Computed values

## Ge$_{4}$SSe$_{3}$ (space group P2$_{1}$), -2.4% uniaxial strain along [010]
HSE06@PBE results
calculated direct band gap: 1.446 eV

## zinc-blende CdSe (space group F$\bar{4}$3m), +1.5% biaxial strain in the (111) plane
GW (G0W0@PBE) results
calculated direct band gap: 1.130 eV
measured: unstrained CdSe (sphalerite, F-43m): band gap 1.7 eV (300 K, direct)

## Na2TaNbO6 (space group Pmm2)
HSE06@PBE results
calculated direct band gap: 4.107 eV

## alpha-SnCsI$_{3}$ (space group Pm$\bar{3}$m), +0.8% uniaxial strain along [001]
HSE06 results
calculated direct band gap: 0.787 eV

## Pb3ZrTi2O9 (space group Pm)
PBEsol results
calculated direct band gap: 2.222 eV

## Ga$_{2}$GeSiO$_{7}$ (space group Cm)
HSE06@PBE results
calculated direct band gap: 4.233 eV

## zinc-blende GeC, +2.4% uniaxial strain along [111]
PBE results
calculated direct band gap: 2.826 eV

## MoWS$_{3}$Se (space group P3m1), -1.5% uniaxial strain along [0001]
PBE results
calculated direct band gap: 1.115 eV

## ZrHfO$_{4}$ (space group P$\bar{4}$m2)
HSE06 results
calculated direct band gap: 5.983 eV

## monoclinic NaOH, -1% biaxial strain in the (001) plane
HSE06 results
calculated direct band gap: 4.895 eV

## Zn$_{2}$BeMgS$_{4}$ (space group R3m), +1.2% uniaxial strain along [1-100]
PBEsol results
calculated direct band gap: 2.598 eV

## c-ZrO$_{2}$, at 2.5 GPa
mBJ results
calculated direct band gap: 4.910 eV
measured: ZrO2 (monoclinic, P21/c) at ambient pressure: smallest direct gap 5.3 eV (electron energy loss spectroscopy)

## BaCa2Sn3O9 (space group P4/mmm)
SCAN results
calculated direct band gap: 2.977 eV

## MoSe$_{2}$, 2D sheet, +1% uniaxial strain in its plane, at right angles to a shortest lattice vector
HSE06 results
calculated direct band gap: 2.012 eV

## Nb$_{2}$KCsO$_{6}$ (space group P4/mmm)
r2SCAN0 results
calculated direct band gap: 3.565 eV

## ZrAl$_{6}$SrO$_{12}$ (space group C2), -3% biaxial strain in the (100) plane, other dimensions held
HSE06@PBE results
calculated direct band gap: 5.877 eV

## α-Cr$_{2}$O$_{3}$, +1.2% shear strain between [11-20] and [1-100]
RPBE results
calculated direct band gap: 1.573 eV
measured: Cr2O3 (corundum, R-3c): smallest direct gap 3.2 eV (film, 300 K, UV-Vis-IR absorption)

## Ge$_{3}$Si$_{5}$ (space group Pmm2)
GW (G0W0@PBE) results
calculated direct band gap: 0.986 eV

## Ta$_{2}$LiNaO$_{6}$ (space group Cmmm)
PBEsol results
calculated direct band gap: 2.758 eV

## Mg$_{3}$Se$_{2}$S (space group Cmc2$_{1}$), +1.5% biaxial strain in the (010) plane, other dimensions held
HSE06@PBE results
calculated direct band gap: 3.683 eV

## NbTaO$_{5}$ (space group Pmc2$_{1}$)
HSE06@PBE results
calculated direct band gap: 4.591 eV

## alpha-quartz SiO$_{2}$ (space group P3$_{2}$21), +3% uniaxial strain along [0001]
PBE0@PBE results
calculated direct band gap: 8.447 eV
measured: unstrained SiO2 (P42/mnm): optical gap 8.75 eV (single crystal, 290 K, optical absorption threshold)

## sphalerite (ZnS), +1% uniaxial strain along [110]
HSE06@PBE results
calculated direct band gap: 3.104 eV
measured: unstrained ZnS (sphalerite, F-43m): band gap 3.6 eV (at Γ)

## B6AsSb5 (space group Cm)
PBEsol results
calculated direct band gap: 1.044 eV